Relaxed structures from a DFT study of interstitial Co in Pb2ZrTiO6 (R3m)

They can include metastable forms and reference structures, such as a clean host or a free molecule. Learned potentials proposed many of the starting structures, and made any amorphous part.

A periodic cell (36 O, 12 Pb, 6 Ti and 6 Zr atoms), relaxed in DD-RSH-CAM with forces of up to 0.14 eV/Å left:
60
Lattice="5.7339 -6.621 -4.7477 -2.867 8.2762 -4.7477 5.7339 6.621 4.7477" pbc="T T T"
O 4.259 2.417 -7.657
Ti 2.812 1.678 -6.24
O 5.705 -1.666 -5.333
O 4.293 0.847 -5.342
O 2.877 3.304 -5.335
O 1.416 5.813 -5.33
O 4.29 5.808 -5.344
O 7.138 5.816 -5.306
Pb -0.014 3.322 -4.731
Pb 5.708 3.337 -4.736
Zr 5.678 0.023 -3.876
Zr 2.841 4.983 -3.876
Zr 8.587 4.971 -3.884
O 4.191 -0.899 -2.88
O 7.185 -0.888 -2.906
O 5.73 1.767 -2.888
O 1.376 4.056 -2.88
O 4.395 4.126 -2.903
O 7.104 4.072 -2.899
O 2.933 6.734 -2.892
O 8.69 6.71 -2.887
O 1.52 9.041 -2.882
O 7.271 9.034 -2.887
O 4.223 9.083 -2.904
Pb 5.833 -3.218 -2.41
Pb 2.699 1.72 -2.421
Pb 8.521 1.702 -2.407
Pb 5.636 6.606 -2.403
Pb -0.163 6.708 -2.428
Ti 2.896 -1.617 -1.5
Ti 8.643 -1.647 -1.489
Ti 5.696 3.305 -1.491
Ti -0.041 3.352 -1.491
Ti 2.822 8.273 -1.494
O 2.822 -0.002 -0.592
O 8.539 -0.002 -0.595
O 1.392 2.481 -0.59
O 4.286 2.515 -0.585
O 7.137 2.492 -0.595
O 10.019 2.485 -0.604
O 5.739 4.973 -0.601
O 4.288 7.446 -0.597
O 1.452 7.461 -0.568
O 7.182 7.46 -0.58
O 2.892 9.937 -0.605
O 4.307 12.421 -0.601
Pb 0.085 0.031 0.003
Pb 5.807 0.008 0.001
Pb 2.796 4.999 0.022
Pb 8.521 4.962 0.002
Zr 8.644 1.646 0.874
Zr 2.912 1.678 0.879
Zr 5.689 6.618 0.874
O 8.526 3.398 1.844
O 5.762 8.363 1.844
O 4.392 10.706 1.849
O 2.801 3.415 1.865
O 7.219 5.748 1.85
O 4.167 5.752 1.863
Pb 5.896 3.281 2.327

A periodic cell (1 Co, 36 O, 12 Pb, 6 Ti and 6 Zr atoms, charge +5, net moment 2 μB), relaxed in HSE06 with forces of up to 0.19 eV/Å left:
61
Lattice="5.7339 -6.621 -4.7477 -2.867 8.2762 -4.7477 5.7339 6.621 4.7477" pbc="T T T"
O 1.758 2.507 -7.84
O 3.12 0.236 -7.687
O 4.371 2.636 -7.393
Ti 2.878 1.623 -6.115
O 2.84 3.313 -5.272
O 4.264 5.872 -5.287
O 7.23 6.046 -5.326
O 5.763 -1.668 -5.234
O 4.303 0.899 -5.209
O 1.265 5.778 -5.16
Pb 5.63 3.164 -4.835
Pb 2.994 8.094 -4.844
Pb -2.345 8.482 -4.398
Zr 8.567 4.93 -3.94
Zr 5.589 -0.066 -3.838
Zr 2.771 4.886 -3.844
O 7.263 -0.772 -2.872
O 5.81 1.784 -2.865
O 4.446 4.171 -2.911
O -1.238 4.295 -2.922
O 4.313 9.104 -2.886
O 7.15 4.211 -2.774
O 2.935 6.701 -2.824
O 1.624 9.133 -2.807
O 4.111 -0.77 -2.667
Pb 8.345 1.552 -2.606
O 1.517 4.039 -2.567
Pb 5.583 6.384 -2.608
Pb 5.854 -3.474 -2.499
Pb -0.073 6.476 -2.482
Pb 2.639 1.598 -2.399
Ti 2.958 -1.743 -1.561
Ti 8.437 -1.635 -1.58
Ti -0.145 3.266 -1.61
Ti 5.644 3.302 -1.545
Ti 2.785 8.174 -1.478
O 9.85 2.662 -0.669
O 4.076 12.597 -0.676
O 8.39 0.061 -0.615
O 4.189 2.541 -0.608
O 5.702 5.005 -0.587
O 7.062 2.603 -0.468
O 1.458 7.463 -0.491
O 4.268 7.502 -0.536
O 7.199 7.479 -0.544
O 2.981 9.949 -0.533
O 1.127 2.217 -0.424
O 2.607 -0.026 -0.349
Pb 8.412 4.686 -0.275
Pb 2.585 4.952 -0.257
Pb 5.547 9.826 -0.189
Zr 8.707 1.573 0.722
Zr 5.667 6.675 0.694
Zr 3.054 1.747 0.938
O 5.7 8.479 1.789
Pb 6.015 2.749 1.918
O 8.526 3.414 1.895
O 2.772 3.509 1.869
O 4.342 5.832 2.086
O 6.976 5.809 2.088
Co 5.636 5.149 3.127

A periodic cell (1 Co, 36 O, 12 Pb, 6 Ti and 6 Zr atoms, charge +3, net moment 4 μB), relaxed in HSE06 with forces of up to 0.14 eV/Å left:
61
Lattice="5.7339 -6.621 -4.7477 -2.867 8.2762 -4.7477 5.7339 6.621 4.7477" pbc="T T T"
O 4.196 2.397 -7.594
Co 1.336 4.082 -6.416
Ti 2.953 1.571 -6.228
O 1.336 5.622 -5.362
O 2.764 3.245 -5.271
O 7.111 5.702 -5.315
O 4.3 5.76 -5.304
O 5.622 -1.717 -5.213
O 4.233 0.784 -5.241
Pb 3.07 -1.633 -4.817
Pb 5.761 3.462 -4.827
Pb 2.921 8.186 -4.787
Zr 5.769 0.072 -3.859
Zr 2.859 4.921 -3.89
Zr 8.553 5.057 -3.858
O 4.171 -0.864 -2.853
O 4.278 4.002 -2.872
O 7.002 4.117 -2.868
O 2.717 6.664 -2.884
O 4.176 8.971 -2.911
Pb 6.29 -3.003 -2.765
O 7.176 -0.94 -2.819
O 5.622 1.746 -2.813
O 1.274 4.089 -2.791
O 8.451 6.773 -2.845
O 1.497 9.033 -2.809
O 7.124 9.21 -2.736
Pb 8.753 1.72 -2.517
Pb 3.079 1.769 -2.522
Pb 0.215 6.586 -2.467
Pb 5.78 6.703 -2.413
Ti 2.785 -1.564 -1.534
Ti 8.696 -1.62 -1.488
Ti 5.753 3.32 -1.526
Ti 2.858 8.291 -1.493
Ti 0.048 3.316 -1.437
O 4.221 2.508 -0.565
O 9.958 2.465 -0.583
O 5.57 4.956 -0.566
O 1.415 7.427 -0.553
O 2.83 -0.063 -0.497
O 8.593 -0.047 -0.538
O 7.07 2.493 -0.54
O 7.154 7.374 -0.549
O 4.267 7.454 -0.538
O 2.919 9.896 -0.526
O 4.236 12.453 -0.534
O 1.297 2.428 -0.445
Pb 3.096 4.978 -0.154
Pb 0.127 0.115 -0.046
Pb 5.413 9.775 0.182
Zr 8.479 1.64 0.715
Zr 2.939 1.6 0.874
Zr 5.801 6.561 0.856
O 8.543 3.301 1.94
O 2.775 3.374 1.875
O 7.199 5.64 1.935
O 4.198 5.701 1.885
O 5.58 8.326 1.887
O 4.259 10.658 1.899
Pb 5.85 3.317 2.324

A periodic cell (1 Co, 36 O, 12 Pb, 6 Ti and 6 Zr atoms, charge +3, net moment 2 μB), relaxed in HSE06 with forces of up to 0.11 eV/Å left:
61
Lattice="5.7339 -6.621 -4.7477 -2.867 8.2762 -4.7477 5.7339 6.621 4.7477" pbc="T T T"
O 4.195 2.396 -7.603
Co 1.34 4.085 -6.428
Ti 2.922 1.571 -6.261
O 2.656 3.299 -5.356
O 1.334 5.602 -5.378
O 7.111 5.693 -5.317
O 4.299 5.765 -5.309
O 5.629 -1.702 -5.226
O 4.211 0.823 -5.241
Pb 3.09 -1.613 -4.833
Pb 5.773 3.463 -4.823
Pb 2.925 8.206 -4.791
Zr 5.769 0.079 -3.858
Zr 2.842 4.938 -3.912
Zr 8.56 5.051 -3.858
O 4.172 -0.858 -2.861
O 4.265 3.995 -2.893
O 7 4.118 -2.863
O 2.706 6.667 -2.895
O 8.437 6.778 -2.855
O 4.172 8.976 -2.9
Pb 6.284 -2.987 -2.783
O 7.193 -0.908 -2.818
O 5.631 1.75 -2.807
O 1.27 4.082 -2.8
O 1.494 9.038 -2.808
O 7.122 9.194 -2.723
Pb 8.756 1.725 -2.5
Pb 3.083 1.767 -2.509
Pb 0.201 6.604 -2.471
Pb 5.766 6.688 -2.406
Ti 2.796 -1.576 -1.529
Ti 8.701 -1.619 -1.491
Ti 5.76 3.316 -1.517
Ti 2.854 8.29 -1.487
Ti 0.051 3.319 -1.439
O 4.227 2.503 -0.565
O 9.968 2.47 -0.562
O 5.57 4.951 -0.567
O 1.403 7.428 -0.559
O 2.843 -0.074 -0.498
O 8.606 -0.051 -0.521
O 1.315 2.43 -0.464
O 7.083 2.501 -0.516
O 4.247 7.43 -0.533
O 7.15 7.362 -0.544
O 2.886 9.89 -0.517
O 4.231 12.446 -0.536
Pb 3.096 4.988 -0.152
Pb 0.14 0.121 -0.062
Pb 5.421 9.77 0.188
Zr 8.508 1.619 0.738
Zr 2.939 1.605 0.876
Zr 5.807 6.555 0.866
O 2.795 3.383 1.87
O 7.212 5.594 1.917
O 4.209 5.695 1.895
O 5.583 8.305 1.913
O 4.247 10.66 1.925
O 8.641 3.252 2.013
Pb 5.82 3.309 2.339

A periodic cell (1 Co, 36 O, 12 Pb, 6 Ti and 6 Zr atoms, net moment 1 μB), relaxed in HSE06 with forces of up to 0.10 eV/Å left:
61
Lattice="5.7339 -6.621 -4.7477 -2.867 8.2762 -4.7477 5.7339 6.621 4.7477" pbc="T T T"
O 4.341 2.313 -7.592
Co 1.431 4.087 -6.381
Ti 2.786 1.628 -6.234
O 4.302 0.767 -5.305
O 7.165 5.77 -5.328
O 2.947 3.214 -5.206
O 4.391 5.803 -5.219
O 1.38 5.862 -5.223
O 5.652 -1.736 -5.014
Pb 3.05 -1.604 -4.785
Pb 5.564 3.444 -4.802
Zr 5.735 0.088 -3.886
Zr 2.755 4.95 -3.927
Zr 8.519 5.012 -3.877
Pb 6.158 -2.994 -3.076
O 4.341 4.109 -2.894
O 4.246 9.02 -2.907
O 7.164 -0.906 -2.791
O 4.161 -0.815 -2.837
O 5.637 1.794 -2.829
O 7.042 4.109 -2.841
O 2.976 6.681 -2.841
O 8.706 6.678 -2.817
O 1.546 8.984 -2.843
O 7.284 9.004 -2.84
O 1.446 4.027 -2.724
Pb 2.935 1.836 -2.459
Pb 5.504 6.568 -2.499
Pb -0.251 6.776 -2.539
Pb 8.719 1.605 -2.426
Ti -0.009 3.321 -1.587
Ti 8.626 -1.661 -1.457
Ti 2.891 -1.589 -1.485
Ti 5.793 3.293 -1.513
Ti 2.776 8.252 -1.53
O 8.561 -0.007 -0.568
O 9.957 2.423 -0.578
O 4.25 2.521 -0.57
O 5.589 4.962 -0.578
O 4.313 7.467 -0.58
O 2.972 9.905 -0.573
O 4.286 12.435 -0.56
O 2.817 -0.012 -0.52
O 7.098 2.476 -0.524
O 1.481 7.432 -0.51
O 7.224 7.387 -0.523
O 1.364 2.401 -0.334
Pb 5.861 -0.043 -0.053
Pb 0.184 0.169 -0.079
Pb 3.039 5.045 -0.132
Pb 5.326 9.738 -0.009
Zr 8.628 1.639 0.852
Zr 2.958 1.663 0.868
Zr 5.782 6.558 0.852
O 4.17 5.764 1.849
O 5.619 8.321 1.829
O 4.326 10.706 1.825
O 2.788 3.411 1.899
O 8.567 3.379 1.92
O 7.186 5.675 1.926
Pb 5.93 3.377 2.328

A periodic cell (1 Co, 36 O, 12 Pb, 6 Ti and 6 Zr atoms, charge -1, net moment 2 μB), relaxed in HSE06 with forces of up to 0.11 eV/Å left:
61
Lattice="5.7339 -6.621 -4.7477 -2.867 8.2762 -4.7477 5.7339 6.621 4.7477" pbc="T T T"
O 4.254 2.356 -7.594
Ti 2.768 1.692 -6.179
O 4.313 0.832 -5.3
O 4.299 5.777 -5.26
O 1.43 5.853 -5.276
O 5.809 -1.736 -5.188
O 2.923 3.274 -5.229
O 7.11 5.811 -5.135
Pb 5.581 3.372 -4.757
Pb 8.578 8.232 -4.698
Zr 5.63 0.011 -3.874
Zr 2.805 4.989 -3.94
Zr 8.565 4.936 -3.777
O 5.782 1.72 -2.878
O 4.399 4.147 -2.915
O 1.418 8.981 -2.858
O 4.196 -0.969 -2.841
O 0.122 1.794 -2.805
O 7.126 4.064 -2.768
O 8.687 6.695 -2.795
O 7.233 8.982 -2.778
O 4.186 9.104 -2.822
O 7.115 -0.848 -2.727
O 1.495 4.131 -2.656
O 3.016 6.594 -2.703
Pb 5.875 -2.988 -2.491
Pb -0.249 6.889 -2.531
Pb 8.279 1.465 -2.412
Pb 2.598 1.709 -2.446
Pb 5.544 6.583 -2.385
Pb 3.222 11.458 -2.27
Ti 5.705 3.286 -1.553
Ti -0.134 3.273 -1.465
Ti 2.82 8.271 -1.508
Ti 8.662 -1.678 -1.409
Ti 2.889 -1.576 -1.439
Pb 2.363 5.158 -0.685
O 2.853 0.002 -0.518
O 8.592 -0.037 -0.458
O 7.211 2.349 -0.491
O 1.411 2.445 -0.518
O 4.33 2.422 -0.46
O 1.459 7.328 -0.484
O 4.463 7.601 -0.455
O 3.039 10.038 -0.484
O 4.299 12.491 -0.489
O 10.078 2.465 -0.439
O 5.801 5.033 -0.439
O 7.26 7.437 -0.425
Pb 5.698 0.21 -0.002
Pb 8.371 5.01 0.012
Pb 5.531 9.794 -0.029
Co 4.312 4.14 0.77
Zr 8.63 1.646 0.896
Zr 2.836 1.736 0.897
Zr 5.64 6.605 0.943
O 7.267 5.828 1.94
O 2.785 3.394 2.038
O 8.423 3.372 1.964
O 4.425 10.701 1.963
O 4.198 5.8 2.073

A periodic cell (1 Co, 36 O, 12 Pb, 6 Ti and 6 Zr atoms, charge +5, net moment 2 μB), relaxed in DD-RSH-CAM with forces of up to 0.15 eV/Å left:
61
Lattice="5.7339 -6.621 -4.7477 -2.867 8.2762 -4.7477 5.7339 6.621 4.7477" pbc="T T T"
O 1.785 2.51 -7.861
O 3.134 0.256 -7.7
O 4.394 2.666 -7.367
Pb 3.021 4.816 -7.212
Ti 2.884 1.629 -6.09
O 2.838 3.313 -5.267
O 4.269 5.886 -5.294
O 7.216 6.042 -5.335
O 5.752 -1.659 -5.231
O 4.298 0.901 -5.197
O 1.267 5.785 -5.173
Pb 5.63 3.162 -4.802
Pb 3.006 8.056 -4.835
Pb -2.291 8.504 -4.338
Zr 8.564 4.926 -3.958
Zr 5.558 -0.07 -3.816
Zr 2.756 4.878 -3.833
O 7.245 -0.77 -2.869
O 5.806 1.788 -2.859
O 4.435 4.165 -2.903
O -1.257 4.295 -2.91
O 4.336 9.113 -2.909
O 7.144 4.218 -2.798
O 2.941 6.7 -2.827
O 1.647 9.13 -2.796
O 4.099 -0.76 -2.642
Pb 8.322 1.542 -2.615
O 1.479 4.062 -2.578
Pb 5.566 6.378 -2.605
Pb 2.611 1.555 -2.364
Pb -0.075 6.442 -2.45
Ti 2.946 -1.787 -1.583
Ti 8.462 -1.63 -1.577
Ti -0.154 3.266 -1.624
Ti 5.621 3.305 -1.543
Ti 2.788 8.177 -1.468
O 9.838 2.67 -0.684
O 4.082 12.599 -0.684
O 8.408 0.066 -0.633
O 4.207 2.537 -0.587
O 5.706 5.012 -0.613
O 4.281 7.505 -0.557
O 7.194 7.496 -0.553
O 7.069 2.63 -0.475
O 1.477 7.45 -0.488
O 2.996 9.931 -0.526
O 1.104 2.206 -0.438
O 2.579 0.005 -0.341
Pb 8.393 4.665 -0.322
Pb 2.54 4.975 -0.218
Pb 5.539 9.798 -0.182
Zr 8.736 1.559 0.701
Zr 5.665 6.672 0.681
Zr 3.091 1.769 0.977
O 5.69 8.483 1.787
Pb 6.067 2.725 1.881
O 8.535 3.411 1.892
O 2.761 3.524 1.877
O 4.332 5.831 2.048
O 6.974 5.824 2.067
Co 5.627 5.127 3.09

A periodic cell (1 Co, 36 O, 12 Pb, 6 Ti and 6 Zr atoms, charge +3, net moment 4 μB), relaxed in DD-RSH-CAM with forces of up to 0.11 eV/Å left:
61
Lattice="5.7339 -6.621 -4.7477 -2.867 8.2762 -4.7477 5.7339 6.621 4.7477" pbc="T T T"
O 4.197 2.393 -7.603
Co 1.338 4.083 -6.42
Ti 2.917 1.568 -6.269
O 2.651 3.301 -5.365
O 1.325 5.611 -5.374
O 4.201 0.808 -5.25
O 7.111 5.7 -5.318
O 4.309 5.773 -5.323
O 5.633 -1.701 -5.236
Pb 3.088 -1.58 -4.819
Pb 5.764 3.478 -4.804
Pb 2.932 8.21 -4.771
Zr 5.764 0.088 -3.859
Zr 2.831 4.937 -3.913
Zr 8.556 5.048 -3.854
O 4.174 -0.862 -2.863
O 4.26 3.996 -2.907
O 6.993 4.118 -2.865
O 2.718 6.663 -2.886
O 4.173 8.969 -2.912
Pb 6.305 -2.974 -2.808
O 7.199 -0.917 -2.838
O 5.633 1.753 -2.809
O 1.266 4.085 -2.788
O 8.459 6.773 -2.847
O 1.507 9.042 -2.819
O 7.118 9.192 -2.727
Pb 8.746 1.71 -2.468
Pb 3.076 1.794 -2.492
Pb 0.206 6.553 -2.441
Pb 5.77 6.696 -2.383
Ti 2.804 -1.578 -1.527
Ti 8.693 -1.618 -1.483
Ti 5.766 3.313 -1.515
Ti 2.845 8.282 -1.497
Ti 0.045 3.312 -1.44
O 4.227 2.507 -0.572
O 9.962 2.466 -0.575
O 5.573 4.952 -0.573
O 1.404 7.433 -0.567
O 2.824 -0.064 -0.514
O 8.593 -0.038 -0.546
O 1.311 2.447 -0.461
O 7.08 2.494 -0.53
O 4.254 7.448 -0.538
O 7.154 7.354 -0.549
O 2.895 9.889 -0.525
O 4.218 12.466 -0.537
Pb 3.122 4.979 -0.14
Pb 0.16 0.105 -0.046
Pb 5.382 9.742 0.192
Zr 8.51 1.62 0.737
Zr 2.938 1.593 0.881
Zr 5.813 6.548 0.881
O 2.795 3.388 1.859
O 7.227 5.597 1.911
O 4.217 5.688 1.894
O 5.584 8.31 1.908
O 4.249 10.657 1.91
O 8.644 3.237 2.028
Pb 5.807 3.316 2.361

A periodic cell (1 Co, 36 O, 12 Pb, 6 Ti and 6 Zr atoms, net moment 1 μB), relaxed in DD-RSH-CAM with forces of up to 0.17 eV/Å left:
61
Lattice="5.7339 -6.621 -4.7477 -2.867 8.2762 -4.7477 5.7339 6.621 4.7477" pbc="T T T"
O 4.241 2.484 -7.637
Co 1.414 4.106 -6.343
Ti 2.812 1.63 -6.22
O 5.655 -1.672 -5.328
O 4.309 0.789 -5.334
O 4.343 5.834 -5.348
O 7.164 5.802 -5.28
O 2.922 3.179 -5.163
O 1.349 5.9 -5.183
Pb 2.917 -1.605 -4.754
Pb 2.997 8.202 -4.777
Pb 5.603 3.388 -4.748
Zr 5.704 0.067 -3.888
Zr 2.764 4.923 -3.926
Zr 8.526 4.988 -3.852
Pb 6.188 -3.041 -2.904
O 4.218 -0.874 -2.877
O 5.683 1.795 -2.901
O 4.377 4.147 -2.894
O 2.968 6.711 -2.882
O 8.708 6.709 -2.868
O 1.554 9.02 -2.859
O 4.24 9.056 -2.91
O 7.265 -0.736 -2.834
O 1.377 4.102 -2.768
O 7.061 4.104 -2.847
O 7.236 8.996 -2.802
Pb 8.527 1.58 -2.404
Pb 2.841 1.743 -2.408
Pb -0.136 6.5 -2.444
Pb 5.555 6.583 -2.431
Ti 8.671 -1.65 -1.46
Ti 2.871 -1.639 -1.475
Ti -0.009 3.298 -1.526
Ti 5.738 3.321 -1.492
Ti 2.783 8.243 -1.543
O 2.799 0.027 -0.574
O 4.27 2.509 -0.599
O 7.13 2.463 -0.585
O 5.677 4.945 -0.554
O 1.47 7.42 -0.576
O 4.318 7.486 -0.566
O 2.942 9.912 -0.585
O 4.265 12.459 -0.578
O 8.614 0.004 -0.548
O 1.372 2.495 -0.525
O 10.035 2.491 -0.549
O 7.22 7.36 -0.544
Pb 0.146 0.037 0.008
Pb 2.892 4.998 -0.035
Pb 5.337 9.703 0.019
Zr 2.953 1.617 0.879
Zr 8.643 1.646 0.861
Zr 5.752 6.571 0.89
O 4.371 10.718 1.848
O 2.887 3.393 1.9
O 8.541 3.395 1.935
O 4.218 5.738 1.889
O 7.241 5.726 1.879
O 5.713 8.361 1.873
Pb 5.877 3.301 2.344

A periodic cell (1 Co, 36 O, 12 Pb, 6 Ti and 6 Zr atoms, charge -1), relaxed in DD-RSH-CAM with forces of up to 0.13 eV/Å left:
61
Lattice="5.7339 -6.621 -4.7477 -2.867 8.2762 -4.7477 5.7339 6.621 4.7477" pbc="T T T"
O 4.21 2.348 -7.581
Ti 2.844 1.699 -6.187
O 4.253 0.823 -5.285
O 4.197 5.85 -5.293
O 5.789 -1.773 -5.213
O 2.793 3.278 -5.25
O 1.355 5.8 -5.23
O 6.995 5.834 -5.128
Pb 5.923 3.478 -4.771
Pb 0.113 3.269 -4.683
Pb -2.804 8.269 -4.683
Pb 2.957 8.276 -4.727
Zr 2.911 4.945 -3.885
Zr 5.588 0.025 -3.848
Zr 8.686 4.969 -3.788
O 7.107 -0.934 -2.861
O 4.426 4.107 -2.871
O 7.142 4.116 -2.853
O 4.15 9.216 -2.872
O 4.187 -0.945 -2.763
O 5.848 1.685 -2.843
O 0.13 1.792 -2.832
O 2.884 6.629 -2.792
O 8.552 6.714 -2.807
O 1.371 8.925 -2.781
O 7.202 9.004 -2.821
O 1.452 4.072 -2.735
Pb 5.908 -3.047 -2.475
Pb -0.054 6.947 -2.483
Pb 8.336 1.592 -2.409
Pb 2.647 1.651 -2.356
Pb 5.856 6.612 -2.326
Pb 3.237 11.39 -2.286
Ti 5.726 3.288 -1.566
Ti 8.647 -1.651 -1.453
Ti -0.106 3.264 -1.459
Ti 2.906 8.265 -1.511
Ti 2.918 -1.617 -1.429
O 7.235 2.505 -0.553
O 2.784 -0.038 -0.478
O 8.409 0.009 -0.507
O 1.376 2.403 -0.504
O 10.057 2.418 -0.513
Pb 2.318 5.223 -0.547
O 1.359 7.259 -0.528
O 4.349 7.522 -0.466
O 7.169 7.476 -0.513
O 2.795 10.063 -0.501
O 4.267 12.438 -0.525
O 4.253 2.431 -0.425
O 5.807 5.038 -0.418
Pb 8.322 4.967 0.042
Co 4.296 4.131 0.833
Zr 2.882 1.719 0.9
Zr 8.657 1.654 0.871
Zr 5.618 6.623 0.948
O 8.428 3.401 1.925
O 7.254 5.856 1.919
O 4.423 10.671 1.956
O 2.744 3.35 2.082
O 4.175 5.825 2.095

A periodic cell (1 Co, 36 O, 12 Pb, 6 Ti and 6 Zr atoms, atomic moments summing to 1.1 μB), relaxed in r2SCAN with forces of up to 0.21 eV/Å left:
61
Lattice="5.7339 -6.621 -4.7477 -2.867 8.2762 -4.7477 5.7339 6.621 4.7477" pbc="T T T"
O 4.315 2.346 -7.589
Co 1.455 4.08 -6.357
Ti 2.794 1.652 -6.264
O 4.301 0.762 -5.302
O 7.176 5.787 -5.29
O 2.965 3.226 -5.187
O 4.378 5.793 -5.221
O 1.397 5.866 -5.22
O 5.626 -1.76 -5.124
Pb 3.011 -1.583 -4.845
Pb 5.583 3.46 -4.849
Zr 5.747 0.083 -3.898
Zr 2.764 4.947 -3.94
Zr 8.549 4.994 -3.875
Pb 6.113 -3.047 -3.017
O 4.172 -0.831 -2.852
O 4.365 4.128 -2.874
O 1.52 8.977 -2.859
O 4.234 9.03 -2.869
O 7.183 -0.857 -2.773
O 5.619 1.779 -2.831
O 7.066 4.098 -2.813
O 2.98 6.682 -2.842
O 8.698 6.677 -2.811
O 7.271 9.013 -2.828
O 1.436 4.037 -2.686
Pb -0.225 6.767 -2.555
Pb 8.701 1.59 -2.453
Pb 2.959 1.792 -2.512
Pb 5.522 6.575 -2.521
Ti 0.003 3.342 -1.569
Ti 8.632 -1.654 -1.488
Ti 2.894 -1.621 -1.513
Ti 5.781 3.308 -1.525
Ti 2.783 8.251 -1.549
O 9.977 2.447 -0.565
O 4.226 2.526 -0.584
O 4.299 7.451 -0.554
O 2.914 9.909 -0.567
O 2.79 0 -0.539
O 8.565 0 -0.54
O 7.092 2.463 -0.508
O 5.593 4.964 -0.546
O 1.468 7.402 -0.521
O 7.216 7.393 -0.496
O 4.294 12.406 -0.527
O 1.298 2.416 -0.392
Pb 3.024 5.047 -0.16
Pb 5.872 -0.047 -0.101
Pb 0.158 0.124 -0.129
Pb 5.359 9.735 -0.097
Zr 2.948 1.661 0.846
Zr 8.621 1.652 0.863
Zr 5.784 6.59 0.867
O 2.856 3.399 1.918
O 8.58 3.384 1.948
O 7.171 5.657 1.94
O 4.171 5.792 1.883
O 4.375 10.733 1.938
O 5.676 8.328 1.956
Pb 5.888 3.366 2.311

A periodic cell (1 Co, 36 O, 12 Pb, 6 Ti and 6 Zr atoms, net moment 1 μB), relaxed in DD-RSH-CAM with forces of up to 0.16 eV/Å left:
61
Lattice="5.7339 -6.621 -4.7477 -2.867 8.2762 -4.7477 5.7339 6.621 4.7477" pbc="T T T"
O 4.283 2.446 -7.67
Pb 3.01 4.843 -7.206
Ti 2.874 1.675 -6.329
O 5.677 -1.679 -5.265
O 2.943 3.407 -5.326
O 1.405 5.798 -5.301
O 7.147 5.806 -5.312
O 4.297 5.879 -5.271
O 4.311 0.879 -5.107
Pb 2.831 8.216 -4.767
Pb 5.736 3.275 -4.748
Zr 5.738 -0.003 -3.888
Zr 2.846 4.975 -3.928
Zr 8.633 4.983 -3.86
Pb 2.86 1.096 -3.087
O 7.272 -0.845 -2.866
O 5.776 1.789 -2.855
O 1.306 4.104 -2.862
O 7.064 4.177 -2.877
O 2.802 6.737 -2.906
O 8.564 6.721 -2.856
O 1.457 9.006 -2.853
O 7.268 9.155 -2.899
O 4.175 -0.795 -2.824
O 4.412 4.193 -2.848
O 4.165 9.07 -2.848
Pb 0.099 6.838 -2.462
Pb 8.712 1.647 -2.392
Pb 5.757 6.374 -2.438
Co 2.866 3.336 -1.69
Ti 2.88 -1.676 -1.453
Ti 8.616 -1.667 -1.456
Ti 5.772 3.247 -1.499
Ti -0.002 3.354 -1.482
Ti 2.894 8.305 -1.529
O 8.6 0.028 -0.569
O 7.203 2.557 -0.575
O 9.967 2.573 -0.568
O 5.783 4.985 -0.575
O 1.445 7.405 -0.567
O 2.836 9.916 -0.587
O 4.273 12.393 -0.589
O 2.855 -0.093 -0.487
O 1.322 2.482 -0.493
O 4.412 2.503 -0.489
O 4.204 7.391 -0.543
O 7.165 7.528 -0.33
Pb 8.667 4.693 -0.125
Pb 0.104 0.046 -0.017
Pb 5.738 9.846 0.036
Pb 2.855 5.255 0.123
Zr 2.9 1.716 0.796
Zr 8.595 1.603 0.912
Zr 5.736 6.6 0.851
O 8.546 3.431 1.833
O 2.802 3.389 1.936
O 4.184 5.738 1.887
O 7.239 5.835 1.95
O 5.608 8.36 1.896
O 4.347 10.697 1.886
Pb 5.761 3.303 2.363

A periodic cell (1 Co, 36 O, 12 Pb, 6 Ti and 6 Zr atoms, atomic moments summing to 1.1 μB), relaxed in r2SCAN:
61
Lattice="5.7339 -6.621 -4.7477 -2.867 8.2762 -4.7477 5.7339 6.621 4.7477" pbc="T T T"
O 3.045 0.096 -7.634
O 4.175 2.531 -7.605
Ti 2.799 1.62 -6.298
O 5.59 -1.674 -5.275
O 4.333 0.872 -5.306
O 2.831 3.275 -5.279
O 1.448 5.836 -5.282
O 4.287 5.752 -5.304
O 7.133 5.925 -5.184
Pb 2.929 -1.598 -4.858
Pb 5.352 3.134 -4.805
Zr 5.752 -0.018 -3.865
Zr 8.533 4.932 -3.929
Zr 2.822 4.993 -3.863
O 7.178 -0.975 -2.851
O 3.015 6.74 -2.878
O 4.17 9.202 -2.857
O 4.181 -0.785 -2.828
O 5.833 1.751 -2.829
O 4.334 4.093 -2.796
O 1.297 4.199 -2.816
O 7.211 8.94 -2.837
O 1.437 8.96 -2.777
O 7.076 4.219 -2.724
Pb 5.835 -3.306 -2.458
Pb 8.592 1.701 -2.471
Pb 5.679 6.488 -2.481
Pb -0.089 6.607 -2.466
Pb 2.787 1.6 -2.446
Co 1.39 10.745 -1.585
Ti 2.916 -1.654 -1.495
Ti 8.617 -1.669 -1.51
Ti -0.002 3.321 -1.506
Ti 5.731 3.296 -1.528
Ti 2.839 8.278 -1.519
O 8.416 0.017 -0.552
O 10.052 2.404 -0.587
O 1.442 2.532 -0.554
O 7.231 7.319 -0.565
O 4.336 7.478 -0.566
O 4.351 12.356 -0.587
O 2.751 -0.008 -0.518
O 4.339 2.409 -0.528
O 7.159 2.545 -0.498
O 5.61 4.933 -0.474
O 1.509 7.3 -0.541
O 2.844 9.842 -0.435
Pb 0.13 -0.063 -0.081
Pb 5.879 0.028 -0.087
Pb 2.907 5.05 -0.083
Pb 5.653 9.997 -0.054
Zr 8.676 1.613 0.854
Zr 2.895 1.658 0.858
Zr 5.71 6.663 0.856
Pb 6.164 3.464 1.842
O 2.885 3.408 1.942
O 8.691 3.415 1.87
O 7.228 5.773 1.914
O 4.157 5.85 1.919
O 5.834 8.41 1.864
O 4.342 10.663 1.881
